Simulation summary

r2SCAN gives BaRhAsO6 [P312] (lattice parameters set to BaRhSbO6 values) a largest spin moment on one atom of 0.989 μB.
PBEsol predicts that intermetallic Li3CeBi2 [P-3m1] (biaxially strained by -1.5% in the (10-10) plane) has a largest spin moment on one atom of 0.925 μB, an energy relative to the unstrained cell of 2.769 meV/atom and a mean in-plane stress, positive in tension of -1.311 GPa.
LDA predicts that V4Se4BrCl3 [Cm] has a largest spin moment on one atom of 2.302 μB.
PBEsol predicts that barium lanthanum ruthenium oxide (Ba2LaRuO6) [R-3] (remark: not the ground state; doubtful: differences from other cells or methods may come from unequal k-meshes, smearings or other settings) has a largest spin moment on one atom of 1.486 μB. Experimentally, Ba2LaRuO6 (P-1) has an ordered moment of 1.96 μB (powder, for Ru, neutron diffraction).
N12 predicts that NdSeF [Cmme] (on the lattice of NdTeF) has a largest spin moment on one atom of 3.094 μB.
LDA+U gives KFe2IO6 [R3] a largest spin moment on one atom of 4.077 μB.
HSE06 predicts that copper tin fluoride (CuSnF6) [P-1] (uniaxial ε_[010] = -4.5%, ε_⊥ = 0) has a largest spin moment on one atom of 0.866 μB, an energy relative to the unstrained cell of 3.251 meV/atom and a uniaxial stress, positive in tension of -1.650 GPa.
r²SCAN+D3(BJ) predicts that VF2Cl2 [P2/c] (at 3 GPa) has a largest spin moment on one atom of 0.905 μB.
r²SCAN+SOC gives cesium molybdenum fluoride (Cs2MoF5) [P4/mmm] (biaxially strained by +0.75% in the (001) plane) (remark: not the ground state) a largest spin moment on one atom of 2.555 μB and a largest orbital moment on one atom, in size of 0.059 μB.
SOGGA predicts that FeAs2O [Pmc21] (-2.4% uniaxial strain parallel to [100]) has a largest spin moment on one atom of 3.077 μB.
r2SCAN gives cerium iridium silicide (CeIrSi3) [I4mm] (remark: doubtful) a largest spin moment on one atom of 0.835 μB.
mTASK predicts that RbFeSe2 [C2/c] has a largest spin moment on one atom of 3.777 μB. When it is measured, the ordered moment is 2.66 μB (for Fe, moment perpendicular to chain).
WC gives barium zirconium manganese oxide (Ba2ZrMnO6) [Fm-3m] (remark: not the ground state) a largest spin moment on one atom of 2.598 μB.
PBEsol+SOC gives magnesium vanadium telluride (MgV2Te4) [C2/m] a largest spin moment on one atom of 2.002 μB and a largest orbital moment on one atom, in size of 0.009 μB.
MS-B86bl gives rhombohedral BiFeO3 [R3c] (biaxially strained by +1% in the (10-10) plane) a largest spin moment on one atom of 3.910 μB. Experiment gives unstrained BiFeO3 (R3c) an ordered moment of 3.8 μB (for Fe, approximate).
HSE06 gives vanadium gallium oxide (V3GaO8) [Cm] a largest spin moment on one atom of 0.792 μB.
r2SCAN gives copper niobium oxide (Cu3Nb2O8) [P-1] (remark: not the ground state) a largest spin moment on one atom of 0.681 μB. Experimentally, it has an ordered moment of 0.69 μB (triclinic, polar helicoidal magnetic phase, powder, for Cu, 1.6 K).
LDA predicts that TiMnRhSn [F-43m] (on the lattice of TiMnCoSn) has a largest spin moment on one atom of 0.000 μB.
HSE06 predicts that magnesium cobalt oxide (MgCoO2) [P4/mmm] (remark: not the ground state) has a largest spin moment on one atom of 2.723 μB.
HSE12s gives Cs2RuBr2Cl4 [I4/mmm] a largest spin moment on one atom of 1.754 μB.
PBEsol predicts that lead manganese fluoride (PbMnF6) [R-3] (remark: doubtful) has a largest spin moment on one atom of 2.490 μB.
LDA gives wolframite-type NiMoO4 (biaxially strained by +2% in the (010) plane) (remark: not the ground state) a largest spin moment on one atom of 1.483 μB. Measurements on unstrained NiMoO4 (C2/m) find an ordered moment of 1.45 μB (for Ni, 1.5 K, neutron powder diffraction).
HLE17 gives potassium ruthenium fluoride (KRuF6) [P312] a largest spin moment on one atom of 2.211 μB.
HSE06+D3 gives CdI2-type VI2 (+1.5% uniaxial strain parallel to [1-100]) a largest spin moment on one atom of 2.702 μB, an energy relative to the unstrained cell of 1.192 meV/atom and a uniaxial stress, positive in tension of 0.757 GPa.
HSE06+D3 gives AlCrO2Cl2 [Pmm2] a largest spin moment on one atom of 2.892 μB.
rVV10 predicts that CuSe2O5 [C2/c] (remark: not the ground state) has a largest spin moment on one atom of 0.599 μB. As measured, CuSe2O5 (C2/c) has an ordered moment of 0.52 μB (for Cu, at 6 K, by neutron diffraction, on a single crystal).
HSE06 gives LiRuF6 [P312] (+3% biaxial strain in the (11-20) plane) a largest spin moment on one atom of 1.892 μB, an energy relative to the unstrained cell of 3.762 meV/atom and a mean in-plane stress, positive in tension of 1.484 GPa.
HSE06 predicts that Hg2MnZnS2Se2 [P1] (-1.5% biaxial strain in the (001) plane) has a largest spin moment on one atom of 4.446 μB.
HISS gives tantalum tin vanadium sulfide (Ta2SnVS8) [Pmm2] a largest spin moment on one atom of 1.808 μB.
HISS predicts that Rb2MoCl4Br2 [I4/mmm] (lattice parameters set to Cs2MoCl4Br2 values) has a largest spin moment on one atom of 1.558 μB.
HSE03 gives Y2MoWO8 [C2] a largest spin moment on one atom of 1.139 μB.
r2SCAN predicts that vanadium lead iodide (VPb2I6) [C2/m] (lattice parameters set to VSn2I6 values) has a largest spin moment on one atom of 2.663 μB.